{"formula": "CdInAlTe4", "sg": "I-4", "xc": "DFT-r2SCAN", "formation energy [eV per atom]": -0.5}
{"formula": "ThS", "sg": "Fm-3m", "xc": "DFT-r2SCAN", "volume [Å³ per atom]": 23, "experiment": "volume = 22.80 Å³/atom (diffraction)"}
{"formula": "Li4UO5", "sg": "I4/m", "xc": "r2SCAN+U", "shear modulus [GPa]": 55.1, "Young's modulus [GPa]": 136}
{"formula": "PdPb3", "sg": "Cmce", "xc": "DFT-r2SCAN", "magnetic moment [μB per atom]": 0.0}
{"formula": "ZnMn3F8", "sg": "C222", "xc": "r2SCAN+U+rVV10", "formation energy [eV per atom]": -2.8}
{"formula": "Sc3Bi", "sg": "Pm-3m", "xc": "DFT-r2SCAN", "bulk modulus [GPa]": 65}
{"formula": "CuNiGa4S8", "sg": "C2", "xc": "DFT-r2SCAN", "density [g/cm³]": 3.86, "cohesive energy [eV/atom]": 3.78}
{"formula": "Cs2HgSn", "sg": "Cmcm", "xc": "r2SCAN+rVV10", "volume [Å³ per atom]": 45}
{"formula": "Ni3S2", "sg": "Cmcm", "xc": "DFT-r2SCAN", "density [g/cm³]": 6.64, "experiment": "Ni3S2 (heazlewoodite, R32): density = 5.82 g/cm³ (directly measured, natural mineral)"}
{"formula": "Rb2PdBr4", "sg": "C2/m", "xc": "DFT-r2SCAN", "formation energy [eV per atom]": -1.3}
{"formula": "SrCaSb", "sg": "I4/mmm", "case": "spin-paired calculation", "xc": "DFT-r2SCAN", "volume [Å³ per atom]": 35}
{"formula": "ReNiOs2", "sg": "Cmcm", "xc": "DFT-r2SCAN", "volume [Å³ per atom]": 13}
{"formula": "Cs6Ti2S9", "sg": "Pm", "xc": "r2SCAN+rVV10", "magnetic moment [μB per atom]": 0.0}
{"formula": "LuCu2ScS4", "sg": "Pm", "xc": "DFT-r2SCAN", "electronic permittivity by r2SCAN": 8.52}
{"formula": "La2CI2", "sg": "P-3m1", "xc": "DFT-PBE", "density [g/cm³]": 5.17, "energy above competing phases [meV/atom]": 209, "cohesive energy [eV/atom]": 4.66}
{"formula": "Rb2CuMoF6", "sg": "Fm-3m", "xc": "DFT-PBE", "volume [Å³ per atom]": 16}
{"formula": "Ra2BaCl6", "sg": "P-3m1", "xc": "r2SCAN0", "calculated band gap [eV]": 7.6}
{"formula": "NaLiV2Cl6", "sg": "P312", "xc": "DFT-PBE", "density [g/cm³]": 2.58, "energy above competing phases [meV/atom]": 22, "cohesive energy [eV/atom]": 3.66}
{"formula": "La2YC6", "sg": "C2/m", "xc": "DFT-r2SCAN", "density [g/cm³]": 5.06, "energy above competing phases [meV/atom]": 23, "cohesive energy [eV/atom]": 6.74, "states at Fermi level [per eV per atom]": 0.30}
{"formula": "Mn3OF4", "sg": "C2/c", "xc": "r2SCAN+U", "largest atomic moment [μB]": 4.16, "magnetisation [T]": 0.00, "lead of parallel spins over the best other order [meV per magnetic atom]": -44}
{"formula": "SiP2", "sg": "C2", "xc": "r2SCAN+rVV10", "volume [Å³ per atom]": 19, "experiment": "SiP2 (Pa-3): volume = 15.36 Å³/atom (diffraction)"}
{"formula": "elpasolite K2NaCoF6", "xc": "r2SCAN+rVV10", "calculated least direct gap [eV]": 2.56}
{"formula": "Sr2AlSbO6", "sg": "R-3m", "xc": "DFT-r2SCAN", "density [g/cm³]": 5.88, "energy above competing phases [meV/atom]": 47, "cohesive energy [eV/atom]": 5.42}
{"formula": "PbF4", "sg": "I4/mmm", "xc": "G0W0 with spin-orbit coupling", "calculated band gap [eV]": 5.0}
{"formula": "Rb3As7", "sg": "Cc", "xc": "r2SCAN+rVV10", "magnetic moment [μB per atom]": 0.0}
{"formula": "Na2FeNbO6", "sg": "R3", "xc": "DFT-PBE", "largest atomic moment [μB]": 2.12, "magnetisation [T]": 0.00, "lead of parallel spins over the best other order [meV per magnetic atom]": -6}
{"formula": "LaOI", "sg": "R-3m", "xc": "r2SCAN+rVV10", "magnetic moment [μB per atom]": 0.0}
{"formula": "CoB", "sg": "P213", "xc": "DFT-r2SCAN", "calculated band gap [eV]": 0.0, "experiment": "CoB (Pnma): band gap = 0 eV (a metal, no gap)"}
{"formula": "Fe5Ge3O12", "sg": "P1", "xc": "r2SCAN+U", "volume [Å³ per atom]": 10}
{"formula": "CaTm4C2O3", "sg": "R-3m", "xc": "DFT-r2SCAN", "remark": "4f moments left out", "magnetic moment [μB per atom]": 0.0}
{"formula": "CaMgNi4H4", "sg": "Pmn21", "xc": "DFT-r2SCAN", "volume [Å³ per atom]": 10}
{"formula": "B2C2N", "sg": "R-3m", "xc": "DFT-r2SCAN", "magnetic moment [μB per atom]": 0.0}